{"formula": "Mg3ZnO4", "sg": "R-3m, No. 166", "case": "-3% (0001) biaxial strain", "xc": "GGA-PBE", "unit cell dimension a [Å]": 2.931, "c-axis length [Å]": 29.95, "ρ [g/cm^3]": 4.521, "average nearest-neighbor distance [Å]": 2.093, "shortest O nearest-neighbour distance [Å]": 2.080, "distance from O to its farthest first-shell neighbor [Å]": 2.141}
{"formula": "fcc Pt", "xc": "SCAN", "N(E) within ~0.2 eV of E_F [states/eV per atom]": 1.603, "average Fermi velocity [10⁵ m/s]": 4.759, "polycrystalline shear modulus in the Voigt-Reuss-Hill approximation [GPa]": 32.78, "Hill Young's modulus E_H [GPa]": 94.81, "stiffness matrix element C11 [GPa]": 345.4, "stiffness matrix element C12 [GPa]": 269.6, "observed": "shear modulus = 59.7 GPa, Young's modulus = 170 GPa (polycrystal, wire), C11 = 346.7 GPa (single crystal, 300 K), C12 = 251 GPa (fcc)"}
{"formula": "Bi2Te3", "sg": "R-3m, No. 166", "case": "+1.6% (0001) biaxial strain", "xc": "PET-OMAD-S+D3(BJ) (machine-learned potential)", "volume per atom [Å³/atom]": 31.9, "observed": "unstrained Bi2Te3 (R-3m): volume = 33.95 Å³/atom (diffraction)"}
{"formula": "Zr4BNS2", "sg": "P-3m1", "xc": "PET-OMat-S (machine-learned potential)", "E_form [eV atom⁻¹]": -1.46}
{"formula": "Mg4SiGe", "sg": "P4/mmm, No. 123", "xc": "GGA-PBEsol", "polycrystalline shear modulus in the Voigt-Reuss-Hill approximation [GPa]": 43.70, "Hill Young's modulus E_H [GPa]": 103.6, "stiffness matrix element C11 [GPa]": 110.8, "stiffness matrix element C12 [GPa]": 29.16, "stiffness matrix element C13 [GPa]": 24.78, "stiffness matrix element C33 [GPa]": 115.4}
{"formula": "In5Ga3S8", "sg": "P3m1, No. 156", "xc": "DFT-LDA", "conduction-band effective mass [m_e]": 0.15}
{"formula": "In4Se3S", "sg": "Cm, No. 8", "case": "-1.5% (100) biaxial strain", "xc": "PBE+D3(BJ)", "volume per atom [Å³/atom]": 28.0}
{"formula": "AgAl", "sg": "Fd-3m, No. 227", "xc": "LDA (VWN)", "N(E) within ~0.2 eV of E_F [states/eV per atom]": 0.452, "average Fermi velocity [10⁵ m/s]": 9.190}
{"formula": "TlGe3VO9", "sg": "P-6c2, No. 188", "xc": "PBE+U", "E_form [eV atom⁻¹]": -2.02}
{"formula": "IrPtSi2", "sg": "Pmn21, No. 31", "xc": "r2SCAN meta-GGA", "unit cell dimension a [Å]": 3.546, "unit cell dimension b [Å]": 5.446, "c-axis length [Å]": 6.046, "ρ [g/cm^3]": 12.61, "average nearest-neighbor distance [Å]": 2.399, "shortest Pt nearest-neighbour distance [Å]": 2.399}
{"formula": "AlN", "sg": "F-43m, No. 216", "case": "+1% (111) biaxial strain", "xc": "vdW-DF-C09", "volume per atom [Å³/atom]": 10.8, "observed": "unstrained AlN (P63mc): volume = 10.43 Å³/atom (diffraction)"}
{"formula": "Hf2ZrVSe8", "sg": "P-3m1, No. 164", "xc": "RPBE", "N(E) within ~0.4 eV of E_F [states/eV per atom]": 0.320, "spin polarization around the Fermi energy [%]": 61.65, "highest spin magnetic moment among all atomic sites [Bohr magnetons]": 1.627}
{"formula": "ScCu2GaO4", "sg": "P-3m1, No. 164", "case": "under an applied pressure of 12 GPa", "xc": "r2SCAN meta-GGA", "calculated min. direct gap [eV]": 2.399}
{"formula": "Cu2InGaO4", "sg": "P2/m", "xc": "GGA-PBEsol", "calculated min. direct gap [eV]": 0.607}
{"formula": "Pb2SSe", "sg": "Amm2, No. 38", "xc": "GGA-PBE", "hole effective mass (harmonic mean over directions) [m_e]": 0.237}
{"formula": "HfTaC2", "sg": "R-3m, No. 166", "xc": "r2SCAN meta-GGA", "remark": "doubtful: it includes the strain energy of another functional's geometry", "E_form [eV atom⁻¹]": -0.98}
{"formula": "andalusite (Al2SiO5)", "case": "-2.25% (001) biaxial strain", "xc": "MACE-MPA-0 (machine-learned potential)", "volume per atom [Å³/atom]": 10.7, "observed": "unstrained Al2SiO5 (Pnnm): volume = 10.69 Å³/atom (diffraction)"}
{"formula": "HfPdSi2", "sg": "Pmma", "xc": "GGA-PBEsol", "remark": "doubtful: it includes the strain energy of another functional's geometry", "E_form [eV atom⁻¹]": -0.58}
{"formula": "ZrSiC2", "sg": "P3m1, No. 156", "xc": "GGA-PBEsol", "hole effective mass (harmonic mean over directions) [m_e]": 0.570}
{"formula": "Cs2RuCl6", "sg": "Fm-3m, No. 225", "case": "under uniaxial strain of +1.5% in the [001] direction, other dimensions fixed", "xc": "GGA-PBE", "net spin moment [μB/atom]": 0.22}
{"formula": "Sn3GeSi2N8", "sg": "Pm", "case": "-1.5% biaxial strain in the (001) plane", "xc": "MACE-MPA-0 (machine-learned potential)", "strain energy per atom [meV per atom]": 3.903, "average in-plane stress (σ_xx + σ_yy)/2 (tensile > 0) [GPa]": -2.877}
{"formula": "Na2FeO3", "sg": "Cmc21, No. 36", "case": "+1% (001) biaxial strain", "xc": "SevenNet-0 (machine-learned potential)", "strain energy per atom [meV per atom]": 0.570, "average in-plane stress (σ_xx + σ_yy)/2 (tensile > 0) [GPa]": 0.629}
{"formula": "Mn2SO4", "sg": "P2/c, No. 13", "xc": "GGA-PBE", "net spin moment [μB/atom]": 1.43}
{"formula": "CaMnBi2", "sg": "P4/nmm, No. 129", "xc": "MACE-MPA-0 (machine-learned potential)", "remark": "not the ground state", "volume per atom [Å³/atom]": 28.1, "observed": "volume = 28.05 Å³/atom (diffraction)"}